Calculated properties

When vanadium aluminum carbide MAX phase ((10-10)-plane biaxial strain: -1%) is calculated with PET-OMAD-S (machine-learned potential), the atomic volume is 11.5 Å^3/atom. We ran HSE06 on Pb3SnC2Ge2 (Pmm2) ((001)-plane biaxial strain: +1.6%) and found that its atomic volume is 24.3 Å^3/atom. We ran SevenNet-l3i5 (machine-learned potential) on AlZr2Sc (P4/mmm) and found that its atomic volume is 21.2 Å^3/atom. We ran PBEsol+D3(BJ) on Al2GaP2As (P3m1) and found that its atomic volume is 20.8 Å^3/atom. We ran HSE12s on Sn2Al3CoY3 (P-62m) and found that its atomic volume is 21.2 Å^3/atom. We ran HSE12 on NiCu2Pt6Co3 (C2/m) and found that its atomic volume is 14.0 Å^3/atom. We ran r²SCAN+D4 on γ-indium monoselenide (R3m) ((0001)-plane biaxial strain: -1.2%) and found that its atomic volume is 29.4 Å^3/atom. When C15 Co2La (Fd-3m) is calculated with r²SCAN, the atomic volume is 16.4 Å^3/atom. In experiments on KSbSe2 (P-1), the volume is 30.48 Å³/atom (diffraction). We ran PET-MAD-S 1.6 (machine-learned potential) on KSbSe2 (C2/c) and found that its atomic volume is 33.5 Å^3/atom. When SiSn (I212121) is calculated with PBEsol, the atomic volume is 26.6 Å^3/atom. When MoNa2Br6 (R-3) is calculated with r²SCAN+rVV10, the atomic volume is 28.4 Å^3/atom. We ran PET-OMAD-S (machine-learned potential) on ZnMg4O5 (R-3m) ((0001)-plane biaxial strain: +0.8%) and found that its atomic volume is 9.6 Å^3/atom. We ran PET-MAD-S 1.6 (machine-learned potential) on InKCl4 (I41/a) and found that its atomic volume is 30.2 Å^3/atom. We ran r²SCAN on GaSc2Si2 (P4/mbm) and found that its atomic volume is 17.3 Å^3/atom. We ran HISS on Zn4YCd (P6/mmm) and found that its atomic volume is 18.7 Å^3/atom. We ran PET-OMat-S (machine-learned potential) on GaInSc2N4 (Cm) and found that its atomic volume is 11.6 Å^3/atom. Experiment gives unstrained PdTe2 (P-3m1) a volume of 23.90 Å³/atom (113 K, diffraction). We ran AM05 on PdTe2 (palladium ditelluride) (P-3m1) (uniaxial strain ε = -1.5% along [0001]) and found that its atomic volume is 24.2 Å^3/atom. We ran LDA on Ag2BaSrSb2 (P-4m2) and found that its atomic volume is 30.7 Å^3/atom. We ran OFR2 on TiHfCN (Pmma) and found that its atomic volume is 11.0 Å^3/atom. When Al2In4NP5 (Pm) is calculated with HSE06, the atomic volume is 22.0 Å^3/atom. When WB2 (P6/mmm) is measured, the volume is 8.03 Å³/atom (diffraction). We ran r²SCAN on AlB2-type tungsten diboride and found that its atomic volume is 8.7 Å^3/atom. When BaAu2Zn2 (I4/mmm) is calculated with HSE06, the atomic volume is 23.4 Å^3/atom. When Cu2YAs2 (P-3m1) is calculated with PET-OMat-S (machine-learned potential), the atomic volume is 18.8 Å^3/atom. When BiCaS2Br (C2/m) is calculated with MS-B86bl, the atomic volume is 29.2 Å^3/atom. When Ni4ScMg (F-43m) is calculated with LAK, the atomic volume is 13.6 Å^3/atom. We ran HSE06 on Ba2AlTaO6 (barium aluminum tantalate) (Fm-3m) and found that its atomic volume is 12.6 Å^3/atom. When PbHgCu2S4 (I-42m) (at a pressure of 3 GPa) is calculated with SevenNet-0 (machine-learned potential), the atomic volume is 21.9 Å^3/atom. We ran r²SCAN on CoMoSi (P-62m) and found that its atomic volume is 12.4 Å^3/atom. When Pb3SrTe4 (Cmmm) is calculated with PBEsol, the atomic volume is 34.3 Å^3/atom. We ran TM on Al3CuRu2 (P4/mmm) and found that its atomic volume is 13.1 Å^3/atom. We ran r²SCAN+D3(BJ)-ATM+SOC on Au2Cs3I (Immm) and found that its atomic volume is 50.4 Å^3/atom. We ran HSE06 on In2LiPtTi2 (P-6m2) and found that its atomic volume is 17.3 Å^3/atom.